Calculated properties

r2SCAN meta-GGA run on CuNi(TeO3)2 (P21/m) finished: net magnetization = 0.00 μB/atom
r2SCAN+rVV10 run on Tl2Hf3Se4Br6 (P-3) finished: density = 6.56 g/cc, formation energy with respect to competing phases = 15 meV atom⁻¹, cohesive energy (E_coh) = 4.38 eV per atom
r2SCAN+rVV10 run on Ge3O4F4 (P21/c) finished: E_form = -2.20 eV per atom
r2SCAN meta-GGA run on Pr2Co2SiC (Immm) finished: average volume per atom = 18.1 Å³/atom [experiment: volume = 18.31 Å³/atom (296 K, diffraction)]
DFT (PBE) run on MnFePt2 (P4/mmm) finished: E_form = -0.34 eV per atom
r2SCAN meta-GGA run on SrReF6 (Fm-3m) finished: current spin polarization along the optimal direction = 0.0 %, maximum altermagnetic spin splitting = 0.00 eV, average altermagnetic spin splitting = 0.000 eV
a test of r2SCAN+U's magnetic order (no splitting calculated) run on K2Co3V2O8(OH)2 (C2/m) finished: HSE06 mean altermagnetic band splitting = 0.000 eV
DFT (PBE) run on GaMo4S8 (R3m) finished: density = 4.98 g/cc, formation energy with respect to competing phases = 41 meV atom⁻¹, cohesive energy (E_coh) = 4.82 eV per atom